Within RS-DDH, KLuSe2 in P-3m1 (+2% biaxial strain in the (10-10) plane, other dimensions held) is found to have a calculated energy band gap of 3.37 eV.
As measured, unstrained BaMoO4 (scheelite, I41/a) has an optical gap of 4.3 eV (powder, solid-state synthesis at 900 C, crystallite size 154 nm, UV-Vis absorption). Within HSE06, scheelite-type barium molybdate in I41/a (+1.5% biaxial strain in the (001) plane) is found to have a calculated energy band gap of 5.55 eV.
InBNAs in R3m (+4.5% shear strain between [1-100] and [0001]) was studied in OFR2, where its calculated energy band gap equals 0.00 eV.
AgHg2InSe2S2 in Cm was studied in LDA, where its calculated energy band gap equals 0.00 eV.
Li2Ba2PAs in P-6m2 was studied in HSE06, where its calculated energy band gap equals 1.61 eV.
Within r²SCAN+rVV10, Ca2PbCl6 in C2/m (on the lattice of Ca2PbBr6) is found to have a calculated energy band gap of 4.30 eV.
In experiments on In0.5Ga0.5N (alloy, wurtzite, P63mc), the band gap is 1.75 eV (film, 295 K, optical absorption). Within r²SCAN0, InGaN2 in R3m (-1% biaxial strain in the (0001) plane) is found to have a calculated energy band gap of 2.19 eV.
HfPt3S8 in P-3m1 was studied in MVS, where its calculated energy band gap equals 0.85 eV.